DFT results

Q: What does HISS give for ScCuZrSe4 [Imma]?
A: The calculated widest gap in the density of states around EF is 0.948 eV and the calculated gap between the highest occupied and lowest unoccupied levels is 0.948 eV.

Task: estimate the HSE result for P substituting for O (site 1 of 5) in β-MgMoO4 [C2/m] (1 in 32).
Answer: calculated widest gap in the density of states around EF 1.665 eV, calculated gap between the highest occupied and lowest unoccupied levels 1.589 eV, net spin magnetisation per cell 1 μB and maximum site-projected spin moment 0.412 μB
When MgMoO4 (C2/m) is measured, the optical gap is 4.97 eV (the energy at which the edge's Urbach tails converge, from 100 to 500 K, by optical absorption, on a single crystal).

Task: estimate the GGA-PBEsol result for Cr replacing Si in MgSiO3 post-perovskite (Cr doping level: 16.7%) (remark: doubtful).
Answer: calculated widest gap in the density of states around EF 0.902 eV
Measurements on undoped MgSiO3 (enstatite, Pbca) find a band gap of 8.8 eV (300 K, normal-incidence specular reflectance).

Task: estimate the HSE result for P replacing O in pyrite-type SnO2 [Pa-3, No. 205] (1 out of 16).
Answer: calculated widest gap in the density of states around EF 1.150 eV and calculated gap between the highest occupied and lowest unoccupied levels 0.000 eV
Experimentally, undoped SnO2 (P42/mnm) has a band gap of 3.6 eV (bulk).

Task: estimate the r²SCAN0 result for Te substituting for Se (site 7 of 9) in Hf5SSe9 [P1] (1 in 18).
Answer: calculated widest gap in the density of states around EF 1.955 eV and calculated gap between the highest occupied and lowest unoccupied levels 1.955 eV

Q: What does HISS give for Bi3Mg4Cs [P4/mmm, No. 123]?
A: The calculated widest gap in the density of states around EF is 1.328 eV and the calculated gap between the highest occupied and lowest unoccupied levels is 1.328 eV.

Q: What does revTPSS give for a neutral Al vacancy (site 2 of 3) in Al5InP6 [C222, No. 21] (24-site supercell) (remark: doubtful: the cell, or its vacuum, may be too small for this result)?
A: The calculated widest gap in the density of states around EF is 1.151 eV.

Task: estimate the r²SCANh result for Pb replacing Mg in ilmenite-type MgGeO3 (1 out of 8).
Answer: calculated widest gap in the density of states around EF 3.536 eV and calculated gap between the highest occupied and lowest unoccupied levels 3.536 eV
When undoped MgGeO3 (Pbca) is measured, the optical gap is 5.68 eV (polycrystal, 295 K, diffuse reflectance).

Task: estimate the GW (G₀W₀@r²SCAN) result for Cu2BeBr4 [I-42m, No. 121].
Answer: calculated widest gap in the density of states around EF 3.418 eV and calculated gap between the highest occupied and lowest unoccupied levels 3.418 eV

Task: estimate the DD-RSH-CAM+SOC result for Sr replacing Ba (10-fold site) in palmierite-type V2Ba3O8 (Sr doping level: 16.7%).
Answer: calculated widest gap in the density of states around EF 7.377 eV and calculated gap between the highest occupied and lowest unoccupied levels 7.377 eV
In the lab, undoped V2Ba3O8 (R-3m) shows a band gap of 3.8 eV (powder, diffuse reflectance).

Q: What does optPBE-vdW give for a neutral Se vacancy (site 6 of 6) in BiSb5Se6Te3 [P1, No. 1] (30-site supercell)?
A: The calculated widest gap in the density of states around EF is 0.335 eV and the calculated gap between the highest occupied and lowest unoccupied levels is 0.335 eV.

Task: estimate the HSE12s result for Cd3Zn4S7 [Cm].
Answer: calculated widest gap in the density of states around EF 2.725 eV and calculated gap between the highest occupied and lowest unoccupied levels 2.725 eV

Q: What does DD-RSH-CAM give for a neutral Hg vacancy (site 1 of 3) in Zn5Hg3S8 [Pm, No. 6] (32-site supercell) (remark: doubtful: the moment doesn't fit the electron count, so bands are partly filled on this k-mesh)?
A: The calculated widest gap in the density of states around EF is 1.471 eV, the calculated gap between the highest occupied and lowest unoccupied levels is 0.000 eV, the net spin magnetisation per cell is 1.5 μB and the maximum site-projected spin moment is 0.367 μB.

Task: estimate the evGW@r²SCAN result for a neutral Sn vacancy in BaCaSn2O6 [Pmn21] (40-atom cell) (remark: doubtful).
Answer: calculated widest gap in the density of states around EF 1.301 eV and calculated gap between the highest occupied and lowest unoccupied levels 1.301 eV

Task: estimate the HSE result for BiCuBa2O6 [I4/mmm, No. 139].
Answer: calculated widest gap in the density of states around EF 0.851 eV and calculated gap between the highest occupied and lowest unoccupied levels 0.851 eV

Q: What does HSE give for a neutral S antisite on the Ge site (6-fold site) in Ge2Sb4STe7 [Cm, No. 8] (42-site supercell)?
A: The calculated widest gap in the density of states around EF is 0.235 eV and the calculated gap between the highest occupied and lowest unoccupied levels is 0.235 eV.